Within DFT-PBEsol, Na3VO4 (P-43m) is found to have a computed bandgap of 3.91 eV. CuC2N2Te2 (P-1, no. 2) was studied in LDA+U, where its computed bandgap equals 0.00 eV. Within PBEsol+SOC, YGa4AlN6 (yttrium gallium aluminum nitride) (P3m1, no. 156) is found to have a computed bandgap of 1.95 eV. C15 TaCr2 (uniaxial strain ε = -2% along [111]) was studied in MN12-SX, where its computed bandgap equals 0.00 eV. Within DFT-r2SCAN, Al7P2AsSb4 (R3m, no. 160) (in the unit cell of Ga7P2AsSb4) is found to have a computed bandgap of 0.83 eV. Mg4HfGe3O12 (P-1, no. 2) was studied in HLE17, where its computed bandgap equals 3.57 eV. Within r2SCAN0, AgZn3InSe5 (P1) (on the lattice of AgZn3InS5) (remark: doubtful: a control may not isolate what it is meant to, or may not be quite as described) is found to have a computed bandgap of 3.20 eV. Within DFT-HSE06, Bi3Sb3WO12 (R3, no. 146) is found to have a computed bandgap of 3.41 eV. Mo5W4 (P-3m1) was studied in DFT-PBEsol, where its computed bandgap equals 0.00 eV. Within DFT-r2SCAN, AuCrS2 (gold chromium sulfide) (R-3m, no. 166) ((10-10) biaxial strain, ε = -1%) is found to have a computed bandgap of 1.09 eV. Within DFT-HSE06, LiTaSe3 (lithium tantalum selenide) (R3c, no. 161) (remark: doubtful: the cells may differ in a second way, such as a distortion that only some of them made, so their differences needn't come from the stated change) is found to have a computed bandgap of 1.29 eV. Within HSE12s, CsScC2S6 (R-3, no. 148) (in the unit cell of CsAlC2S6) is found to have a computed bandgap of 2.04 eV. Within DFT-HSE06, Al3P2As (Pmn21) is found to have a computed bandgap of 1.99 eV. AgBO2 (silver metaborate) (I-42d, no. 122) was studied in DSH, where its computed bandgap equals 4.08 eV. intermetallic ScPt2Ga (I-4m2, no. 119) was studied in HISS, where its computed bandgap equals 0.00 eV. Within DD-r2SCANH, Sr2CaO3 (strontium calcium oxide) (P-3m1, no. 164) is found to have a computed bandgap of 6.22 eV. In3PAs2 (Imm2) was studied in DFT-HSE06, where its computed bandgap equals 0.69 eV. When In3PAs2 (alloy, F-43m) is measured, the band gap is 0.7 eV (0 K, transmission edge and photoluminescence). GaAl3PAs3 (Cm) (on the lattice of GaAl3PSb3) was studied in DFT-HSE06, where its computed bandgap equals 1.13 eV. ZrSnO4 (zirconium tin oxide) (I4_1/a, no. 88) was studied in DSH, where its computed bandgap equals 5.94 eV. Within PBEsol+U, Cu2ZnSiS4 (Pmn21) (+1.5% biaxial strain in the (001) plane, other dimensions held) is found to have a computed bandgap of 1.59 eV. In the lab, unstrained Cu2ZnSiS4 (orthorhombic, wurtzite-derived, Pmn21) shows a band gap of 3.04 eV. intermetallic Zr8AgAuIn2 (C2/m, no. 12) ((001) biaxial strain, ε = +3%) was studied in HISS+SOC, where its computed bandgap equals 0.00 eV. CoIr3Sb4Te4 (R3, no. 146) ((0001) biaxial strain, ε = -2.4%) was studied in DFT-HSE06, where its computed bandgap equals 0.99 eV. Pb2Sn2SeTe3 (R3m) was studied in DFT-HSE06, where its computed bandgap equals 0.47 eV. Within WC, Hf2Au2CuZnAl2 (P-4m2, no. 115) is found to have a computed bandgap of 0.00 eV.